DFT results

Within PBEsol+DMFT, tetragonal CrFeP2Sr (I-4m2) is found to have a largest persistent d-electron local moment in the paramagnet of 1.480 μ_B, a max. d-shell μ_inst of 2.433 μ_B and a quasiparticle mass enhancement of 2.747.

Within PBEsol, monoclinic C2GePb5 (Pm) is found to have a computed VBM–CBM gap of 0.00 eV.

rhombohedral gallium(II) sulfide (R-3m) ([11-20] axis strained uniaxially by +1.2%) was studied in LDA, where its E_strain equals 0.899 meV per atom, its uniaxial tensile stress (negative in compression) equals 1.191 GPa and its direction-averaged hole mass mh (harmonic mean) equals 0.344 mₑ.

hexagonal Co6MoTi (P-6m2) (at a pressure of 16 GPa) was studied in LAK, where its density of states N(E) averaged over approximately EF ± 0.2 eV equals 0.671 states/eV per atom.

Within PBEsol0, β-indium monoselenide (under biaxial strain of +2% in the (0001) plane, other dimensions fixed) is found to have a computed lowest direct bandgap of 1.317 eV. Experiment gives unstrained InSe (P63/mmc) a band gap of 1.34 eV (single crystal, 17 K, optical absorption edge).

trigonal Co2PtSi5Ti (P3m1) was studied in MS2, where its density of states N(E) averaged over approximately EF ± 0.2 eV equals 0.438 states/eV per atom.

Sn3MoSe2Te6 (P3m1) was studied in PBEsol, where its density of states N(E) averaged over approximately EF ± 0.4 eV equals 0.522 states/eV per atom.

rhombohedral Ru4Ta3Zn (R-3m) (at the lattice parameters of V3Ru4Zn) was studied in PET-OMat-S (machine-learned potential), where its arithmetic mean of the Voigt and Reuss shear moduli equals 137.0 GPa, its polycrystalline Young's modulus (Hill) equals 369.9 GPa, its elastic stiffness c11 equals 622.0 GPa, its elastic stiffness c12 equals 314.7 GPa, its elastic stiffness c13 equals 293.1 GPa and its elastic stiffness c33 equals 654.3 GPa.

Within evGW0@r2SCAN, trigonal Ba3O2P2Se6 (P-3m1) (at the lattice parameters of Ba3P2O2S6) is found to have a computed lowest direct bandgap of 2.274 eV.

orthorhombic Al2Cu3Sn (Amm2) was studied in PBEsol, where its formation energy equals -0.01 eV/atom.

Within HSE06, ScSeS (P-1) (remark: doubtful) is found to have a direction-averaged hole mass mh (harmonic mean) of 0.384 mₑ.

Within PBEsol, orthorhombic scandium(III) sulfide (Fddd) ((001) biaxial strain, ε = +1.2%) is found to have a V/N of 20.9 Å³ per atom.

hexagonal Al3Hf3Pd2 (P-62m) was studied in PET-MAD-S 1.6 (machine-learned potential), where its arithmetic mean of the Voigt and Reuss shear moduli equals 62.12 GPa, its polycrystalline Young's modulus (Hill) equals 160.1 GPa, its elastic stiffness c11 equals 198.7 GPa, its elastic stiffness c12 equals 81.75 GPa, its elastic stiffness c13 equals 102.0 GPa and its elastic stiffness c33 equals 166.9 GPa.

Within r2SCAN+D3(BJ), monoclinic C3H5AuClN (P21/m) is found to have a V/N of 12.0 Å³ per atom.

Within r2SCAN+rVV10, orthorhombic tantalum dioxide (Fmm2) is found to have a density of states N(E) averaged over approximately EF ± 0.2 eV of 0.539 states/eV per atom and an average Fermi velocity of 2.439 10⁵ m/s.

Within AM05, MgTi2C (R-3m) is found to have a density of states N(E) averaged over approximately EF ± 0.2 eV of 0.552 states/eV per atom and an average Fermi velocity of 2.568 10⁵ m/s.

orthorhombic AlNS2Zn2 (Cmc21) was studied in TPSSh, where its computed lowest direct bandgap equals 3.272 eV.

Within r2SCAN, cubic Cr6PdRu (Pm-3) (remark: doubtful) is found to have a nearest-neighbor distance averaged over all atoms of 2.247 Å.

orthorhombic GeMgSe3 (Pnma) was studied in r2SCAN, where its strong-absorption edge at α = 10 × 10⁴ cm⁻¹ equals 0.858 eV, its reflectivity at 589 nm equals 37.46 %, its index of refraction at 589 nm equals 2.739, its Im(ñ) at 589 nm equals 1.881, its index of refraction at 193 nm equals 1.816 and its Im(ñ) at 193 nm equals 2.067.

monoclinic Bi2CoLa4 (P21/m) was studied in PBEsol, where its V/N equals 30.3 Å³ per atom.

Within HSE06, Sr3Ga3Si2SbO14 (P321) is found to have a computed VBM–CBM gap of 5.47 eV.

trigonal AuPd2Te6 (P-31m) ((0001) biaxial strain, ε = -1.2%) was studied in HSE06 (remark: doubtful), where its density of states N(E) averaged over approximately EF ± 0.2 eV equals 0.446 states/eV per atom.

Within PET-OMat-S (machine-learned potential), trigonal Co3Ga2Ni (P-3m1) is found to have a formation energy of -0.16 eV/atom.

AgSnSb (F-43m) was studied in vdW-DF-cx, where its V/N equals 26.4 Å³ per atom.